Calculated properties

Formula; Space group; expt.; Method; Cell volume per atom [Å³/atom]
Ba3Ni2RuIr3As6; No. 22; -; DFT-r2SCAN; 21
YNi4Si; No. 65; -; SG4; 13
TiW5AlCu; Pmm2; -; HSE12s; 15
PbBiSbO6; No. 149; -; DFT-PBEsol; 15
LaCrF6; No. 225; -; PBEsol+U; 19
CoSnF6; No. 148; volume 13.65 Å³/atom (diffraction); MACE-MPA-0 (machine-learned potential); 15
Mn3Fe5Co; No. 44; -; DFT-PBEsol; 11
Y6Zn3Si2Ge; C2/m; -; DFT-PBEsol; 21
2H delafossite CuAlO2; -; volume 9.99 Å³/atom (diffraction); r2SCAN+D3(BJ); 10
Sc3BiTe2; No. 71; -; PET-OMat-S (machine-learned potential); 26
Pt5Zn4Ga; No. 123; -; PET-MAD-S 1.6 (machine-learned potential); 14
Mg3Hg2Se5; I-4m2; -; DFT-r2SCAN; 28
Fe2Co3Ga; P2/m; -; DFT-r2SCAN; 11
Ca2RhF8; No. 12; -; SevenNet-l3i5 (machine-learned potential); 14
Sr4Au2O; No. 139; -; MACE-MPA-0 (machine-learned potential); 30
Y2Ni3Cu; No. 194; -; DFT-PBEsol; 15
Sr2In2O5; No. 12; Sr2In2O5 (Ima2): volume 15.46 Å³/atom (diffraction); DFT-PBEsol; 15
NbVO4; No. 26; -; DFT-r2SCAN; 12
Sr4Te3; C2/m; -; DFT-PBEsol; 40
AuAg3; No. 63; -; DFT-r2SCAN; 17
Ru5Ir; P-62m; -; r2SCAN+SOC; 14
Ag2SbAsSe2; No. 31; -; PET-OMAD-S (machine-learned potential); 27
Se2Te; No. 5; -; DFT (LDA); 25
Na2AgCl3; No. 71; -; DFT-HSE06; 22